First-principles data

triclinic Cu5Au4Al(122) surface (P-1, No. 2) | DFT (r2SCAN) | surface energy per unit area 1.15 J m⁻²
MgMnSiO4 (Pnma) | hybrid DFT (HSE06) | computed minimum direct band gap 4.59 eV
Ba2Pd (Pnma) | a learned potential, harmonic, on a structure that the potential relaxed and DFT didn't | lowest Γ-point optical phonon frequency from a machine-learned potential (negative if imaginary) 25 cm⁻¹ | highest zone-centre mode wavenumber from an ML force field neglecting LO/TO splitting 98 cm⁻¹ | lowest phonon frequency at cell-doubling wavevectors from a machine-learning potential (negative if imaginary) 14 cm⁻¹ | most negative phonon frequency (MLIP, 0 if no imaginary modes) 0 cm⁻¹ | phonon ω_max (MLIP) 109 cm⁻¹ | mean phonon frequency ⟨ω⟩ (MLIP) 64 cm⁻¹
Li5Ni2O2F5 (I4/mmm) | r2SCAN+U | magnetic moment per atom 0.00 μB per atom
tetragonal Au2Cd3 (I4/mmm, No. 139) | G0W0@r2SCAN | G0W0 electron lifetime at 2 eV 18.2 fs | electron λ_inel (2 eV, G₀W₀) 21.2 nm | electron λ_inel (5 eV, G₀W₀) 5.52 nm | hot-hole lifetime at 2 eV (G0W0) 13.7 fs | G0W0 hole inelastic mean free path at 2 eV 16.7 nm
La3As2Te (C2/m) | DFT (r2SCAN) | mean atomic volume 31.2 Å^3/atom
RbNa7Co2O6 (C2/m) | PBEsol+DMFT at 600 K with no U on the anions, paramagnetic, at long wavelengths | n(ω→0) from DMFT 1.901
Mg2ZrSn (P4/nmm) | r2SCAN, from the optical spectrum | Drude plasma frequency 4.80 eV
tetragonal Li2PbGeO4 (I-42m, No. 121) | DFT (r2SCAN) | mean atomic volume 12.1 Å^3/atom
Mg2TeSe (R3m) | r2SCAN+rVV10 with independent particles and HSE06's gap, where absorption reaches 1 per μm (remark: 0.53 eV above the gap) | E(α = 1 μm⁻¹) 3.16 eV
MgGeO3 ilmenite | hybrid DFT (HSE06) | computed minimum direct band gap 6.08 eV; vs experiment: MgGeO3 (Pbca): optical gap 5.68 eV (polycrystal, 295 K, diffuse reflectance)
rhombohedral Hf4C3N (R-3m, No. 166) | r2SCAN with the coupling to phonons | r2SCAN Sommerfeld coefficient 3.63 mJ/(mol K²)
NiSO4 (Cmcm), temperature: 300 | Boltzmann equation in the hybrid HSE06 (remark: without scattering by spins) | average κL at 300 K (HSE06, BTE) 7.85 W/(m·K) | lattice thermal conductivity along the least conductive direction at 300 K (BTE, HSE06) 6.56 W/(m·K) | lattice thermal conductivity anisotropy ratio κ_max/κ_min at 300 K (BTE, HSE06) 1.43
orthorhombic Ag2PbTe2S (Cmc21, No. 36) | r2SCAN+rVV10 | density ρ 6.39 g/cc | energy relative to the most stable decomposition products 198 meV/atom | E_coh per atom 2.97 eV per atom
tetragonal HgBeSe2 (I-42d, No. 122), temperature: 600, bands: hse06, carriers: holes, doping: 19 | phonons at Γ and the response to a field (r2SCAN) | static permittivity entered in the AMSET transport calculation 15.5 | effective phonon energy for polar optical scattering 16 meV
orthorhombic DyAlO3 | r2SCAN0 | mean atomic volume 10.0 Å^3/atom
orthorhombic ErFe2Co2B(001) surface (Cmm2, No. 35) | DFT (r2SCAN) | surface energy per unit area 2.24 J m⁻²
hexagonal GdFe4B(11-21) surface (P6/mmm, No. 191) | DFT (r2SCAN) | surface energy per unit area 2.27 J m⁻²
triclinic Hf3SnO8 (P1, No. 1), temperature: 300 | DFT (r2SCAN) | c-axis phonon thermal conductivity κph at T = 300 K (Boltzmann transport equation, r²SCAN meta-GGA) 5.86 W/(m·K) | r2SCAN isotope effect P = (κ_pure − κ_nat)/κ_nat on the lattice thermal conductivity at 300 K 0.38 %
tetragonal Y5Hg4Tl (P4/mmm, No. 123) | Eliashberg theory (on r2SCAN's linear response, with PBEsol's spin-orbit correction) | λ⟨ω²⟩ (r2SCAN, with any SOC correction) 50 meV² | logarithmic average phonon frequency ω_log in r2SCAN, including any spin-orbit correction 7.2 meV
hexagonal V4AlGeC2(10-10) surface (P-6m2, No. 187) | DFT (r2SCAN) | surface energy per unit area 2.07 J m⁻²
Tm3InN (Pm-3m) | r2SCAN+rVV10 | minimum plasma energy over polarizations 3.38 eV | ratio of the two largest principal plasma energies (smaller/larger) 1 | solar absorptivity of a planar surface 52 % | luminous transmittance in daylight (200 nm film) 0.00 % | negative of the ratio of the real to the imaginary part of the permittivity at 555 nm 0.00 | R(555 nm) 52 %
orthorhombic NbVP (Pnma, No. 62) | DFT (r2SCAN) | formation energy from the elements -0.99 eV per atom
orthorhombic BaCaMgP2 (Cmc21, No. 36) | hybrid DFT (HSE06) | mean atomic volume 26.0 Å^3/atom